Calculated properties

IrPd2Te6(10-10) surface in P-31m, film 12.3 angstroms in thickness / HISS / N(E) within ~0.2 eV of EF 0.350 states/eV per atom
Rh2Sb in Pnma, (100) surface, 11.4 Å film / rev-vdW-DF2 / N(E) within ~0.4 eV of EF 0.894 states/eV per atom
RbCaCl3 in P4/mbm / WC / volume per atom 29.4 Å^3/atom
NbVI6 in P-31m / r²SCAN+D3(BJ) / a-axis lattice constant 7.150 angstrom / lattice constant c 6.520 angstrom
MoOCl3 in P21/c, Ta-on-Mo substitution, substituted fraction x = 1/8 / r²SCAN+rVV10 / M_tot per cell 7 μ_B / largest on-site spin moment 0.453 μ_B
SrCu3Si2(10-10) surface in P63/mmc, film 10.4 angstroms in thickness / r²SCAN+D3(BJ) / work function Φ 4.07 eV
NiCu4 in I4/mmm / HISS / calculated band gap 0.00 eV; vs experimental value: Cu0.8Ni0.2 (alloy): band gap 0 eV (metallic, no gap)
Y3MnAl3Ge2 in P-62m / WC (remark: doubtful: it includes the strain energy of another functional's geometry) / ΔEf -0.69 eV per atom
HfRu2FeC in P4/mmm / GGA-PBEsol / a-axis lattice constant 4.031 angstrom / lattice constant c 3.822 angstrom
Hf4PdCu in P4/mmm, neutral Pd-on-Cu antisite, 54-atom cell / MS-PBEl / N(E) within ~0.4 eV of EF 0.646 states/eV per atom
Ti2Pd2InBi in I-42d / r²SCAN (remark: doubtful) / effective mass of electrons 0.94 mₑ
Cu2Sn3(0001) surface in R-3c, film 7.9 angstroms in thickness / r²SCAN / average nearest-neighbor distance 2.559 angstrom / slab thickness between the outermost nuclei 7.090 angstrom / shortest interatomic distance 2.344 angstrom
W3Mo(100) surface in I4/mmm, film 8.9 angstroms in thickness / HSE12s / calculated band gap 0.00 eV
Sc2Zr2Fe2SiGe3 in Cm / MACE-MPA-0 (machine-learned potential) / ΔEf -0.73 eV per atom
In2Ga6Se7S in P3m1 / rVV10 / calculated highest occupied to lowest unoccupied eigenvalue gap 0.188 eV
ReCl2Br2 in Immm, Se substituting for Cl, 1 in 12 / HSE06+D3(BJ) / calculated highest occupied to lowest unoccupied eigenvalue gap 0.782 eV / M_tot per cell 1 μ_B / largest on-site spin moment 1.381 μ_B
SrUSe2O8 in P-1 / HSE / calculated largest gap near EF 3.849 eV / calculated highest occupied to lowest unoccupied eigenvalue gap 3.849 eV
CrPt6Sb in P4/mmm, neutral Cr vacancy, supercell size: 32 atoms, reference: pure elements / r²SCAN / defect formation enthalpy ΔHf 1.52 eV
FeCo5Ga6 in C2/m / WC / N(E) within ~0.4 eV of EF 0.535 states/eV per atom
SrRh6SbAs3 in P-6m2, neutral As on the Rh site (4-fold site), supercell size: 33 atoms, reference: pure elements / HSE (remark: doubtful: it includes the strain energy of another functional's geometry) / defect formation enthalpy ΔHf 2.70 eV
Mg3TiRh4 in P4/mmm, neutral Mg vacancy (site 1 of 3), supercell size: 32 atoms, reference: pure elements / PET-MAD-S 1.6 (machine-learned potential) / defect formation enthalpy ΔHf 3.33 eV
CsLa2CuSe4 in Cmcm, neutral La self-interstitial, supercell size: 32 atoms, reference: pure elements / r²SCAN+D3(BJ)-ATM (remark: doubtful: it includes the strain energy of another functional's geometry) / defect formation enthalpy ΔHf 1.58 eV
CrSbS3 in Pnma / r²SCAN+rVV10 / largest on-site spin moment 2.893 μ_B; vs experimental value: ordered moment 2.37 μB (for Cr, neutron powder diffraction)
La2Ag3GaAl4 in P-4m2, Cd substituting for Ga, 1 in 4 / LDA (remark: doubtful: it includes the strain energy of another functional's geometry) / substitutional energy 0.51 eV
Zr4CoAg in P4/mcc, Nb-on-Zr substitution, substituted fraction x = 1/16 / SOGGA11 / substitutional energy 0.33 eV
La2Au4AgGe3 in P-4m2 / HSE / N(E) within ~0.4 eV of EF 0.346 states/eV per atom
MgScNi4 in F-43m, Mn-on-Ni substitution, substituted fraction x = 1/16 / HSE / N(E) within ~0.4 eV of EF 0.369 states/eV per atom / spin polarisation in the vicinity of the Fermi level -22.14 % / M_tot per cell 6.452 μ_B / largest on-site spin moment 3.788 μ_B
Ag2GeS3 in Cm, C-on-S substitution (next to 2 Ag and 2 Ge), substituted fraction x = 1/18 / r²SCAN / calculated largest gap near EF 0.809 eV / calculated highest occupied to lowest unoccupied eigenvalue gap 0.186 eV; vs experimental value: Ag2GeS3 (Cmc21): optical gap 2.04 eV (extrapolated as for an indirect gap, at an unstated temperature, by diffuse reflectance, on a polycrystalline sample)
MnCo5(110) surface in P4/mmm, film 10.3 angstroms in thickness / HSE (remark: doubtful: it includes the strain energy of another functional's geometry) / surface formation energy 1.19 J/m2
CoNi2Zn(100) surface in I4/mmm, film 7.1 angstroms in thickness / r²SCAN / net magnetization 0.67 μ_B/atom
VMoPd in P4/nmm / LDA / calculated band gap 0.00 eV
Ti2Mo2Ru in I4/mmm, Mg-on-Ti substitution, substituted fraction x = 1/10 / r²SCAN / N(E) within ~0.4 eV of EF 0.626 states/eV per atom